Formula  Symmetry  Case  measured  Functional  Remark  Result
IrNiGeSi  Pmn21  -  -  DFT-PBEsol  -  largest Ge–ligand distance in the first coordination shell 2.815 Å
Ag5CuSn2  Pm  uniaxial strain ε = +0.5% along [100]  -  DFT-PBEsol  -  calculated band gap 0.00 eV
Ni2Al5  P63/mmc  -  -  EAM (force field)  doubtful: it relaxed to a cell whose proportions differ from the given one's by over 8%  lowest optical phonon frequency at Γ (imaginary shown as negative) 25.84 cm-1
In2Te2S  -  two-dimensional crystal  -  DFT-PBE  -  cell length a 4.092 Å; unit-cell parameter b 7.139 Å; average nearest-neighbor distance ⟨dNN⟩ 2.873 Å; thickness between the outermost atoms 6.651 Å
TiWAl2  Cmmm  -  -  MACE-MPA-0 (machine-learned potential)  -  bulk elastic modulus 185 GPa
MgZnSe2  R3m  -  -  DFT-PBEsol  -  lowest optical phonon frequency at Γ (imaginary shown as negative) 49.69 cm-1
SnGe2S3  Cm  -  -  PET-OMAD-S (machine-learned potential)  doubtful: it relaxed to a cell whose proportions differ from the given one's by over 8%  lowest optical phonon frequency at Γ (imaginary shown as negative) 68.01 cm-1
CuPt-type Ga2AsSb  -  uniaxial strain ε = -1.5% along [0001]  -  DFT-r2SCAN  -  atomic volume 25.6 Å^3/atom
RhCo2Pt3  P4/mmm  uniaxial strain ε = +0.5% along [100]  -  DFT-PBE  -  DOS near EF (about ±0.2 eV) 1.351 states/eV per atom; spin polarisation of the electronic states near the Fermi level -17.56 %; maximum atom-resolved spin moment 1.980 μ_B; E_strained − E_unstrained 0.385 meV/atom; tension-positive uniaxial stress 1.569 GPa
Sn5O6  P21/c  uniaxial strain ε = +1% along [001]  -  PBE+D3(BJ)  -  largest Sn–ligand distance in the first coordination shell 2.156 Å; mean ε_trans -0.364 %
FePb2TaO6  Fm-3m  -  FePb2TaO6 (alloy, R3m): ordered moment 3.08 μB (for Fe, 10 K, neutron powder diffraction)  WC  doubtful  maximum atom-resolved spin moment 3.985 μ_B
Zr3SiO8  C2/m  -  -  DFT-PBE  -  atomic volume 11.7 Å^3/atom